DFT results

At the EAM (force field) level, Fe3Co2Ni7 (Pmmm) (-2% biaxial strain in the (001) plane) shows a volume of 11.0 Å³ per atom. At the GLLB-SC level, Zn₆SSe₃Te₂ (P3m1) (under 4.5 GPa) shows an electron effective mass of 0.14 electron masses. According to PBE, TiCu (R-3m) has a volume of 14.5 Å³ per atom. In the lab, TiCu (P4/mmm) shows a volume of 14.08 Å³/atom (diffraction). According to PBEsol, TaMo₂N₃ (P-3m1) has a density of states within about 0.4 eV of the Fermi level of 0.417 states/eV per atom and an energy relative to the P-6m2 order of 1.422 meV/atom. At the vdW-DF level, silver antimony sulfide (R3m) shows an electron effective mass of 0.66 electron masses. At the PBE level, a sheet of VS2 (-0.75% uniaxial strain along a shortest lattice vector) shows a magnetic moment of 0.31 μB per atom. At the PBEsol level, SnGeO4 (P-421m) shows an electron effective mass of 0.19 electron masses. At the PBEsol level, TaWMo (I4mm) shows a resistivity times mean free path, ρλ (in the basal plane) of 8.858 10⁻¹⁶ Ω m² and a resistivity times mean free path, ρλ (along c) of 10.59 10⁻¹⁶ Ω m².